Calculated properties

crystal	symmetry	lab value	functional	remark	result
CdCl2-type NiI2	-	formation enthalpy = -22.4 kcal/mol (298 K)	RPBE	-	formation energy -0.12 eV per atom
pseudo-hollandite Cr5TlSe8	-	-	B3LYP	-	magnetic moment 1.07 Bohr magnetons per atom
InTlP2Se6	#2	-	GGA-PBE	it relaxed far from the starting structure	unit cell dimension a 6.601 angstrom; b-axis length 8.338 angstrom; c 12.328 angstrom; unit cell angle ∠(b, c) 103.55 °; angle β between lattice vectors a and c 94.26 °; angle between the a and b axes 107.60 °
MgCr2O4	Fd-3m	a = 8.333 Å (picrochromite, spinel, 299 K, X-ray diffraction)	HSE06+D3	-	unit cell dimension a 8.267 angstrom
GdFe3(BO3)4	R32	-	DFT-LDA	in its own antiferromagnetic order	magnetic moment 0.00 Bohr magnetons per atom
antifluorite Na2Se	-	volume = 26.31 Å³/atom (diffraction)	OFR2	-	V/N 25.2 Å³/atom
Y-211 (CuY2BaO5)	-	-	PBE+D3	of the electrons alone, at long wavelengths	index of refraction 2.51; birefringence Δn 0.469
CaB3O3(OH)5·4H2O	P21/c	-	optB86b-vdW	it relaxed far from the starting structure	formation energy -1.61 eV per atom
Rh	Fm-3m	volume = 13.75 Å³/atom (diffraction)	GGA-PBE	-	V/N 14.0 Å³/atom
FeGdO3	#62	volume = 11.50 Å³/atom (diffraction)	r²SCAN	-	V/N 11.5 Å³/atom
AlFe	#221	a = 2.909 Å (CsCl type)	PBE+D3	-	unit cell dimension a 2.844 angstrom
Rh3Nb	#221	a = 3.857 Å (diffraction)	rev-vdW-DF2	-	unit cell dimension a 3.872 angstrom
ZnCu2GeSe4	#82	-	r²SCAN	-	formation energy -0.44 eV per atom
RhSi	#14	RhSi (P213): formation enthalpy = -122.17 kJ/mol	rev-vdW-DF2	-	formation energy -0.78 eV per atom
orthorhombic FeLuO3	#62	volume = 10.94 Å³/atom (diffraction)	rVV10	-	V/N 11.3 Å³/atom
rocksalt LaSe	-	formation enthalpy = -2.065 eV/atom (298.15 K, derived from measured atomisation enthalpy, Knudsen effusion mass spectrometry)	r²SCAN	-	formation energy -2.26 eV per atom
orpiment (As2S3)	#14	As2S3 (phase not stated): smallest direct gap = 2.9 eV (single crystal, 10 K, strong direct-transition edge, optical absorption)	r²SCAN0	-	calculated lowest direct bandgap 4.07 eV
RbSc(SeO3)2	P63mc	volume = 16.57 Å³/atom (298 K, diffraction)	B3LYP	-	V/N 17.9 Å³/atom
B1 AgBr	-	bulk modulus = 40.6 GPa	AM05	-	bulk elastic modulus 46 GPa
cubic Laves phase Pt2La	-	-	PBE0	-	magnetic moment 0.00 Bohr magnetons per atom
Cu2ZnSnS4	I-4	-	r²SCAN	-	calculated lowest direct bandgap 0.48 eV
scheelite-type WCaO4	-	bulk modulus = 78 GPa	HSE	-	bulk elastic modulus 77 GPa
zabuyelite (Li2CO3)	#15	a = 8.345, b = 4.975, c = 6.16 Å (4 K, neutron powder diffraction, on the paper's own axes)	r²SCAN0	-	unit cell dimension a 8.259 angstrom; b-axis length 4.938 angstrom; c 6.104 angstrom; angle β between lattice vectors a and c 114.17 °
In2HgS4 thiospinel	-	-	LAK	-	formation energy -0.65 eV per atom